Simulation summary

HSE06 run on ordered Zr₀.₈Ti₀.₂Mg (P4/mmm, tetragonal) (remark: doubtful: it includes the strain energy of another functional's geometry) finished: enthalpy of formation = 0.13 eV per atom
PBEsol run on ordered LiBr₀.₅I₀.₅ (P4/mmm, tetragonal) finished: mean atomic volume = 23.2 Å3/atom
r2SCAN run on UVC2 (Pnma) finished: mean atomic volume = 11.9 Å3/atom
SevenNet-0 (machine-learned potential) run on BaSr2Ti3O9 (P-3m1) finished: C44 = 95.92 GPa, isotropic Poisson ratio (VRH) = 0.250, longitudinal wave speed c_L in a polycrystal = 7.465 km/s, isotropic aggregate V_S = 4.308 km/s, θ_D^el = 612.5 K
PBEsol run on Mn₄CoPtNi₄ (P4/m, tetragonal), biaxially strained by +3% in the (001) plane (remark: not the ground state) finished: lattice strain Δd/d_0 of the (001) planes = -3.166 %
PBEsol run on ordered Hf₁.₅Ti₀.₅TaN₃ (P3m1, trigonal) finished: mean density of states in a window of roughly ±0.4 eV centred on E_F = 0.274 states/eV per atom
HSE06+D3 run on GeF4 (I-43m), at 2 GPa (remark: doubtful: two programs disagree under rev-vdW-DF2) finished: mean atomic volume = 14.2 Å3/atom; vs experimental value: GeF4 (I-43m) at ambient pressure: volume 16.50 Å³/atom (diffraction)
HSE06 run on MgSc₂Fe (P4/mmm, tetragonal), biaxially strained by -2% in the (001) plane finished: mean atomic volume = 18.8 Å3/atom
PBEsol run on Cd2Zn3S3Se2 (R3m), +2.4% uniaxial strain along [0001] finished: strain energy E_s = 3.634 meV/atom, uniaxial tensile stress (negative in compression) = 2.258 GPa
GFN1-xTB (tight binding) run on 4H-Ge (P63/mmc), +4.5% shear strain between [0001] and [11-20] finished: strain energy E_s = 4.299 meV/atom, shearing stress (τ) = 1.235 GPa
rVV10 run on PbSnS₂ (Amm2, orthorhombic), biaxially strained by -1% in the (001) plane finished: directionally averaged hole effective mass (harmonic mean) = 0.221 m_e, strain energy E_s = 1.992 meV/atom, avg. in-plane stress (+ = tension) = -1.244 GPa
PBEsol run on lead orthogermanate (Pnma, orthorhombic), lattice fixed to that of Pb₂SiO₄ finished: calculated minimum direct energy gap = 2.639 eV
r2SCAN run on Mg2SnZnSe4 (C2/m) finished: lattice parameter along the a axis = 13.14 Å, unit-cell parameter b = 3.943 Å, unit cell dimension c = 6.853 Å, mass density = 5.211 g/cm³, mean nearest-neighbor separation = 2.745 Å, ∠(a, c) of the conventional cell = 100.1 degrees
LDA run on HfWB₂ (Amm2, orthorhombic) finished: mean density of states in a window of roughly ±0.2 eV centred on E_F = 0.178 states/eV per atom
HSE06 run on YIrH6 (R-3m) finished: calculated minimum direct energy gap = 3.775 eV
PBEsol run on ordered ZnIn₀.₅Al₁.₅O₄ (Cm, monoclinic) finished: calculated minimum direct energy gap = 2.139 eV
RPA@r2SCAN run on SrSnS2 (Amm2) (remark: doubtful: it includes the strain energy of another functional's geometry) finished: enthalpy of formation = -1.52 eV per atom
PBEsol run on InYSe₂ (Cmme, orthorhombic) finished: calculated band gap = 0.00 eV
r2SCAN run on Y₄O₃ (I4/mmm, tetragonal) finished: enthalpy of formation = -2.62 eV per atom
HSE06@PBE run on boron trioxide-I, starting from the P31 structure finished: calculated minimum direct energy gap = 8.789 eV
LDA run on C₃₈H₂₂ (P2₁/c, monoclinic), 0.5 GPa (remark: doubtful) finished: electron band mass = 2.91 m_e
MACE-MPA-0 (machine-learned potential) run on Sc₂AlSb (Cmcm, orthorhombic) finished: mean atomic volume = 23.8 Å3/atom
r2SCAN run on NiZrGeAs (P4/nmm), at 4 GPa finished: net spin moment = 0.09 μB/atom
r2SCAN run on Hg₂BeTe₃ (I4/mmm, tetragonal) finished: enthalpy of formation = 0.08 eV per atom
HSE06 run on Ag₅Te₂Cl (C2/m, monoclinic) finished: calculated minimum direct energy gap = 2.198 eV, directionally averaged hole effective mass (harmonic mean) = 0.557 m_e
rev-vdW-DF2 run on orthorhombic molybdenum hexafluoride, uniaxial strain ∥ [001]: -0.75% finished: calculated band gap = 4.02 eV
r2SCAN run on Hf4Zr2CoBi2 (Amm2) finished: mass density = 11.79 g/cm³, mean nearest-neighbor separation = 2.822 Å, lattice parameter along the a axis = 3.638 Å, unit-cell parameter b = 13.58 Å, unit cell dimension c = 7.833 Å, avg. NN distance at the Co site (9 neighbors) = 2.740 Å
DD-r2SCANH run on SnAt2 (R-3m), on the lattice of PbAt2 finished: calculated minimum direct energy gap = 1.934 eV
HSE03 run on ordered W₀.₅Mo₀.₅CrC (Pm, monoclinic) finished: mean atomic volume = 10.9 Å3/atom
r2SCAN+D3(BJ) run on InGaO3 (Cmc21), -1% biaxial strain in the (010) plane finished: directionally averaged hole effective mass (harmonic mean) = 1.456 m_e, strain energy E_s = 2.158 meV/atom, avg. in-plane stress (+ = tension) = -2.712 GPa
HSE06+D3(BJ) run on TiSn₃SSe₇ (Pm, monoclinic), biaxially strained by -1.6% in the (001) plane finished: calculated band gap = 0.00 eV
HSE06 run on ordered Mg₀.₅Cd₀.₅Pd₂Ga (P4/mmm, tetragonal) (remark: doubtful: it includes the strain energy of another functional's geometry) finished: enthalpy of formation = -0.75 eV per atom